Within GGA-PBE, wurtzite ZnS (P63mc) (-3.6% uniaxial strain along [11-20], other dimensions held) is found to have a m$_{e}$* of 0.19 m0. Experimentally, unstrained ZnS (P63mc) has an electron mass of 0.28 m_e (experimental value quoted from Madelung's 1992 compilation).
A sheet of BiCl3 was studied in GLLB-SC, where its m$_{e}$* equals 0.85 m0.
Within GGA-PBEsol, In5GaP6 (P3m1) (+1.5% uniaxial strain along [0001], other dimensions held) is found to have a m$_{e}$* of 0.05 m0.
Cl7 Ga4 (R$\bar{3}$m, no. 166) (P = 4 GPa) was studied in TPSS, where its m$_{e}$* equals 0.56 m0.
Within DFT-LDA, galena (lead monosulfide) (Fm$\bar{3}$m, no. 225) is found to have a m$_{e}$* of 0.14 m0. When it is measured, the electron mass is 0.1 m_e.
A freestanding sheet of Se1 Te1 V1 (uniaxial strain ε$_{xx}$ = +3%, x ∥ shortest lattice vector) was studied in GGA-PBEsol (remark: doubtful: the gap is so narrow that the bands may be inverted), where its m$_{e}$* equals 0.46 m0.
As4 Cd1 S1 Y4 (R3m, no. 160) (uniaxially strained by +2% along [0001], zero transverse strain) was studied in GGA-PBE, where its m$_{e}$* equals 0.35 m0.
brookite titanium(IV) oxide (Pbca, no. 61) (uniaxial [010] strain of -1.5%) was studied in GFN1-xTB (tight binding) (remark: doubtful), where its m$_{e}$* equals 2.78 m0. Measurements on unstrained TiO2 (anatase, I41/amd) find an electron mass of 1 m_e (approximate).
Cu2BrI (Pmc21) was studied in GFN1-xTB (tight binding), where its m$_{e}$* equals 0.23 m0.
Al1 As1 Ga3 P3 (Cm, no. 8) (-1.5% equibiaxial strain in (010)) was studied in GLLB-SC, where its m$_{e}$* equals 0.39 m0.
K1 La1 O6 Zr2 (I$\bar{4}$2m, no. 121) (-3.6% equibiaxial strain in (001)) was studied in LAK, where its m$_{e}$* equals 1.06 m0.
Within PW91, tetragonal ZrOS (P4/nmm) is found to have a m$_{e}$* of 0.42 m0.
O8 Si3 Sn1 (Pmmm, no. 47) (-1% equibiaxial strain in (001)) was studied in GGA-PBEsol, where its m$_{e}$* equals 0.37 m0.
Lu2GaScO6 (P-6m2) (+4.5% shear strain between [11-20] and [1-100]) was studied in DFT-LDA, where its m$_{e}$* equals 0.84 m0.
Within rSCAN, Cu2 Ga1 In1 O4 (P$\bar{3}$m1, no. 164) is found to have a m$_{e}$* of 0.46 m0.
Ge1 O8 Si2 Zr1 (C2/m, no. 12) was studied in r²SCAN, where its m$_{e}$* equals 1.10 m0.
Within RPBE, lonsdaleite (carbon) (P6$_{3}$/mmc, no. 194) (-0.8% equibiaxial strain in (0001)) is found to have a m$_{e}$* of 0.38 m0. Experiment gives unstrained C (diamond, Fd-3m) an electron mass of 0.386 m_e (single crystal, conductivity, time-resolved cyclotron resonance).
Within GGA-PBEsol, Al3 Ga1 O6 (R3, no. 146) is found to have a m$_{e}$* of 0.38 m0.
Within GGA-PBE, SnSi4C5 (R3m) is found to have a m$_{e}$* of 0.39 m0.
Within PBEsol+D3, Cu1 H12 N2 O6 Sn1 (P$\bar{1}$, no. 2) (+3% equibiaxial strain in (100)) is found to have a m$_{e}$* of 3.43 m0.
Within GGA-PBE, Al3 Fe2 Ga3 (P2/m, no. 10) (+1.5% (001) biaxial strain, out-of-plane dimension fixed) (remark: doubtful: the k-points may have missed a band edge, or a crossing of bands) is found to have a m$_{e}$* of 1.11 m0.
Within SCAN, Cd2 Ga1 In1 O8 Sc2 (C2/m, no. 12) (-2% equibiaxial strain in (010)) is found to have a m$_{e}$* of 0.27 m0.
S5 Se3 Sn4 (P3m1, no. 156) was studied in r²SCAN, where its m$_{e}$* equals 0.35 m0.
Al6 As2 P3 Sb1 (C2, no. 5) (shear strain of +3.6% between the [010] and [001] directions) was studied in GGA-PBE, where its m$_{e}$* equals 0.28 m0.